Q: What does PET-OMat-S (machine-learned potential) give for Ti2Co3Ni4Al5 intermetallic [P4mm, no. 99]?
A: The bulk modulus is 162 GPa.

Q: What does PBEsol give for a Mg-for-Zn substitution in barium zinc phosphide BaZn3P3 [Pm-3n, no. 223] (1 in 12)?
A: The ΔE_sub is -0.26 eV.

Q: What does r2SCAN give for the (110) surface of MgPtAgGa intermetallic [F-43m, no. 216] (6.7 Å film)?
A: The average nearest-neighbor distance is 2.674 Å, the film thickness measured between the outermost atomic centers is 4.876 Å and the closest atom–atom distance is 2.591 Å.

Q: What does PBEsol give for the (0001) surface of tin ditelluride [P-3m1, no. 164] (17.1 Å film)?
A: The average nearest-neighbor distance is 3.007 Å, the film thickness measured between the outermost atomic centers is 14.58 Å and the closest atom–atom distance is 2.964 Å.

Task: estimate the PBEsol result for neutral interstitial H in sodium thorium fluoride Na2ThF6 [P321, no. 150] (27-atom cell, from the pure elements).
Answer: defect formation energy 3.32 eV

Task: estimate the r2SCAN+D3(BJ) result for the (110) surface of Sc3Pd2Cu intermetallic [P4/mmm, no. 123] (9.2 Å film).
Answer: surface energy 1.64 J/m2

Task: estimate the SOGGA result for a (100) film of AgZn2GaS4 (about 11 Å thick ({110} on the underlying tetragonal axes)).
Answer: E_vac − E_VBM 6.06 eV

Task: estimate the optPBE-vdW result for Te substituting for Se (site 2 of 3) in Cd2Zn4S3Se3 [Pmm2] (1 in 6).
Answer: ΔE_sub 0.63 eV

Q: What does HSE06 give for Cl substituting for Se (3-fold site) in Sr2GeSe4 [Ama2] (1 in 16)?
A: The calculated largest gap near EF is 1.232 eV, the calculated gap between the highest occupied and lowest unoccupied levels is 1.232 eV, the net spin magnetisation per cell is 1 Bohr magnetons and the highest spin moment of any atom is 0.247 Bohr magnetons.
As measured, undoped Sr2GeSe4 (Ama2) has a band gap of 2.0 eV (optical).

Q: What does PBEsol give for Co7ReFe8 intermetallic [Fd-3m, no. 227] (far pair)?
A: The density of states N(E) averaged over approximately EF ± 0.4 eV is 1.093 states/eV per atom, the spin polarisation in the vicinity of the Fermi level is -40.76 %, the net spin magnetisation per cell is 64.73 Bohr magnetons and the highest spin moment of any atom is 2.769 Bohr magnetons.

Task: estimate the r2SCAN result for the (010) surface of Mg2Cd3Se2Te3 [Imm2, no. 44] (6.7 Å film).
Answer: surface energy 0.37 J/m2

Q: What does BEEF-vdW give for Cu substituting for Cr (12-fold site) in Cr [Pm-3n] (1 in 32)?
A: The density of states N(E) averaged over approximately EF ± 0.4 eV is 0.905 states/eV per atom.

Task: estimate the AM05 result for IrZnIn2 intermetallic [P63/mmc, no. 194].
Answer: density of states N(E) averaged over approximately EF ± 0.4 eV 0.239 states/eV per atom

Q: What does HSEsol give for a Te-for-Se substitution (site 5 of 5) in HfPt2SSe5 [P3m1, no. 156] (1 in 20)?
A: The calculated largest gap near EF is 0.374 eV and the calculated gap between the highest occupied and lowest unoccupied levels is 0.374 eV.

Q: What does HSE06 give for the (001) surface of Au3In2Bi2 intermetallic [C2/m, no. 12] (11.5 Å film)?
A: The calculated energy gap is 0.00 eV.

Q: What does mBEEF give for a Pt-for-Ir substitution in MgMoIr2 intermetallic [P4/mmm, no. 123] (1 in 16)?
A: The density of states N(E) averaged over approximately EF ± 0.4 eV is 0.527 states/eV per atom.

Q: What does r2SCAN give for the (001) surface of Ti4Pd4Zn [I4/mmm] (5.7 Å film)?
A: The work function φ is 4.02 eV.

Q: What does PBEsol give for a neutral C vacancy in Zr2VCN2 [P3m1, no. 156] (24-atom cell)?
A: The density of states N(E) averaged over approximately EF ± 0.4 eV is 0.405 states/eV per atom, the net spin magnetisation per cell is 0.000 Bohr magnetons and the highest spin moment of any atom is 0.001 Bohr magnetons.

Task: estimate the PBEsol result for the manganese tantalum oxide Mn2Ta2O7 [C2/m, no. 12] (remark: not the ground state).
Answer: mh* (harmonic average over directions) 1.673 m_0 and highest spin moment of any atom 4.162 Bohr magnetons

Task: estimate the HSE06 result for neutral antisite Na on the Ca sublattice in sodium calcium lutetium hydride NaCaLuH6 [P-6, no. 174] (54-atom cell, from the pure elements) (remark: doubtful: it includes the strain energy of another functional's geometry).
Answer: defect formation energy 4.26 eV

Q: What does r2SCAN give for neutral antisite Ti on the Mo sublattice (site 2 of 4) in a sheet of TiMo4S8Se2 (30-atom cell) (remark: doubtful)?
A: The work function φ is 5.64 eV.

Q: What does r2SCAN give for the (100) surface of Sc4SiSe3 [I4/mmm, no. 139] (10.8 Å film)?
A: The density of states N(E) averaged over approximately EF ± 0.2 eV is 0.384 states/eV per atom.

Q: What does PBEsol give for a neutral V vacancy (site 1 of 2) in Ta2WV3C6 [C2/m] (24-atom cell, from the pure elements)?
A: The defect formation energy is 4.58 eV.

Task: estimate the PBEsol result for Hg2Mg3Se3Te2 [Cm, no. 8].
Answer: strong optical absorption onset E_onset at 10 μm⁻¹ 1.916 eV, optical reflectance for 589 nm light 27.96 %, index of refraction n for 589 nm light 3.135, k (589 nm) 0.556, index of refraction n for 193 nm light 1.929 and k (193 nm) 2.072